First-principles data

Calculations on cubic calcium metasilicate perovskite (space group Pm-3m) with SCAN yield a volume of 9.1 Å³/atom. In the lab, CaSiO3 (P-1) shows a volume of 12.18 Å³/atom (diffraction).